At the DFT (r2SCAN) level, rhombohedral CaSiF6 [R-3, #148] (remark: doubtful: it relaxed to a cell whose proportions differ from the given one's by over 8%) shows an average volume per atom of 13.2 Å³/atom. At the HISS level, monoclinic Zn4S2SeTe [Pm, #6] (under biaxial strain of -1.6% in the (001) plane) shows a calculated Eg of 1.99 eV. At the hybrid DFT (HSE06) level, monoclinic Ag7Zn3 [C2/m, #12] shows a DOS within ~0.2 eV of EF of 0.217 states/eV per atom. At the DFT (r2SCAN) level, monoclinic In2Hf2O7 [C2/m, #12] shows a formation energy of -2.81 eV/atom. At the DFT (PBEsol) level, In5Al3PSb7 [Pmm2] shows an average volume per atom of 31.2 Å³/atom. At the MACE-MPA-0 (machine-learned potential) level, monoclinic SrHg2InBi [C2/m, #12] (under biaxial strain of +2% in the (010) plane) shows a strain-induced change in total energy of 2.579 meV/atom and a mean in-plane stress σ∥ (positive = tensile) of 0.675 GPa. At the LAK level, tetragonal Cs4TaNb3N8 [P-4, #81] shows an onset energy of strong light absorption (abs. coeff. 10/μm) of 2.593 eV, a reflectance R at λ = 589 nm of 23.59 %, an index of refraction n for 589 nm light of 2.888, an extinction coefficient at 589 nm of 0.000, an index of refraction n for 193 nm light of 2.135 and an extinction coefficient at 193 nm of 1.040. At the hybrid DFT (HSE06) level, SrNi2O6 [P-31m] shows a maximum atom-resolved spin moment of 0.334 Bohr magnetons. According to HSE06+D3, monoclinic LaAlCl6 [C2, #5] (lattice parameters set to YAlCl6 values) has a calculated Eg of 5.89 eV. According to MACE-MPA-0 (machine-learned potential), monoclinic NiAu5 [P2/m, #10] has a B0 of 141 GPa. At the DFT (PBEsol) level, orthorhombic ZrCo5NiGe6 [Cmm2, #35] (under biaxial strain of -1% in the (010) plane) shows a magnetic moment per atom of 0.03 μ_B/atom. According to r²SCAN+rVV10, trigonal Sn3Br4I2 [P-3m1, #164] (under biaxial strain of +2% in the (0001) plane) (remark: doubtful: the result may have an error that comes from the set-up or the analysis) has an effective mass of electrons of 0.59 m_0. At the DFT (PBEsol) level, Zn2LaAuTe4 [P2/m] (at 1 GPa) (remark: doubtful: the cell's symmetry or starting geometry may have kept it from a lower structure) shows an average volume per atom of 25.7 Å³/atom. At the DFT (r2SCAN) level, triclinic Mg2SiGeO6 [P1, #1] (under uniaxial strain of -1.5% in the [001] direction) shows a lattice parameter a of 2.884 Å, a b of 5.751 Å, a c-axis length of 6.735 Å, a calculated density of 3.803 g/cm3, an average nearest-neighbor distance of 1.769 Å and a shortest Mg–neighbor distance in the first coordination shell of 1.823 Å. According to PBE0-1/3, orthorhombic Mg2AgBr5 [Cmcm, #63] (remark: without LO-TO splitting) has a top zone-centre optical mode of 272 1/cm. According to DFT (r2SCAN), monoclinic LaAg2BiS4 [P2/m, #10] has an average volume per atom of 22.8 Å³/atom. At the PET-OMat-S (machine-learned potential) level, Nb5CrMn4 [P4/mmm] (-3% biaxial strain in the (001) plane) shows a strain-induced change in total energy of 35.88 meV/atom and a mean in-plane stress σ∥ (positive = tensile) of -13.62 GPa. At the DFT (PBEsol) level, D019 Ni3In shows a polycrystalline transverse sound velocity of 2.571 km/s and a Debye temperature ΘD from the average sound velocity of 370.2 K. Measurements on it find a Debye temperature of 297 K (single crystal, calorimetric, low-temperature specific heat). At the BEEF-vdW level, HfNb2P [Cmcm] shows a formation energy of -0.77 eV/atom. At the DFT (r2SCAN) level, triclinic Zn3SnHg2S6 [P1, #1] (under uniaxial strain of -1.2% in the [100] direction) shows an average volume per atom of 23.4 Å³/atom. At the rVV10 level, monoclinic C28H16S2 [P21/c, #14] (pressure: 3 GPa) shows a wavenumber of the lowest-lying optical phonon at the Brillouin zone centre (negative if imaginary) of 26.04 1/cm. According to hybrid DFT (HSE06), GeSnO3 [R3m] has a calculated smallest valence-to-conduction band gap at the same k-point of 3.744 eV, a GH of 54.43 GPa, a Hill-averaged Young's modulus of 142.2 GPa, a C11 of 245.8 GPa, a C12 of 130.4 GPa and a C13 of 65.93 GPa. According to DFT (PBEsol), a two-dimensional structure of Ge2SSe3 (remark: doubtful) has an electron work function of 5.70 eV. According to r²SCAN+rVV10, Cu2InNiF8 [Cmmm] has a calculated Eg of 0.00 eV. According to DFT (PBEsol), CdHg2ZnO4 [Cmmm] has a calculated Eg of 0.00 eV. According to SevenNet-l3i5 (machine-learned potential), rhombohedral Sb4MnSe8 [R-3m, #166] has an average volume per atom of 27.1 Å³/atom. At the v2-sregTM level, orthorhombic TiNbMo5 [Fmm2, #42] shows a calculated Eg of 0.00 eV. At the DFT (r2SCAN) level, tetragonal Cd4SSeTe2 [P-4m2, #115] shows a calculated Eg of 0.97 eV. According to rVV10, trigonal NbMo3SSe7 [P3m1, #156] has an average volume per atom of 21.3 Å³/atom. At the DFT (r2SCAN) level, triclinic Cu2HgSiS2TeSe [P1, #1] shows an average volume per atom of 22.1 Å³/atom. At the HSEsol level, BaCaSnAs2 [Cmc21] shows a calculated Eg of 0.96 eV. According to PET-MAD-S 1.6 (machine-learned potential), tetragonal Nb3P2 [P4/mbm, #127] has a formation energy of -0.87 eV/atom.